Calculated properties

crystal; symmetry; case; theory; remark; ω_max(Γ) [cm-1]; experimental value
rock-salt zirconium(IV) carbide; -; -; DFT (PBE); without LO-TO splitting; 417; zone-centre TO phonon = 13 THz (zone-centre optical mode, TO and LO not distinguished)
ZrSiC2; P63mc, no. 186; -; DFT (LDA); without LO-TO splitting; 835; -
Ni4HgGe (nickel mercury germanide); P-6m2, no. 187; -; PET-OMat-S (machine-learned potential); without LO-TO splitting; 272; -
zinc-blende boron monophosphide; -; -; DFT (PBE); without LO-TO splitting; 800; highest zone-centre phonon = 794 cm⁻¹ (zinc blende, 300 K, Raman scattering)
B2Te5; I4/m, no. 87; -; PET-OMat-S (machine-learned potential); without LO-TO splitting; 624; -
KMgScN2 (potassium magnesium scandium nitride); P-4m2, no. 115; -; PET-OMAD-S+D3(BJ) (machine-learned potential); without LO-TO splitting; 528; -
nickel monoselenide (NiSe); P42/mmc, no. 131; +3% strain along [001], no Poisson relaxation; PET-OMat-S (machine-learned potential); without LO-TO splitting; 282; -
CuPt-ordered InGaSb2; R3m; +2% biaxial strain in the (0001) plane, other dimensions held; PET-OMat-S (machine-learned potential); without LO-TO splitting; 184; -
Pb3HfTi2O9 (lead hafnium titanium oxide); Cm, no. 8; -; SevenNet-l3i5+D3(BJ) (machine-learned potential); without LO-TO splitting; 794; -
rock-salt indium mononitride; Fm-3m, no. 225; lattice parameters set to ScN values; DFT (PBEsol); without LO-TO splitting; 392; InN (F-43m): highest zone-centre phonon = 457 cm⁻¹ (film, Raman scattering)
Na2MoO4; Fd-3m; +2% biaxial strain in the (001) plane; DFT (r2SCAN); without LO-TO splitting; 902; unstrained Na2MoO4 (cubic spinel, Fd-3m): highest zone-centre phonon = 888 cm⁻¹ (powder, 300 K, Raman spectroscopy)
lithium indate (LiInO2); P4/nmm, no. 129; (001) biaxial strain, ε = +0.75%; PBE+D3(BJ); without LO-TO splitting; 698; -